Calculated properties

| Formula | Space group | Method | Calculated band gap [eV] | observed |
|---|---|---|---|---|
| LiHF2 | R-3m | GW (G₀W₀@PBE) | 12.69 | - |
| rock-salt SrTe | Fm-3m | DFT-HSE06 | 2.38 | smallest direct gap 3.6 eV (optical spectroscopy) |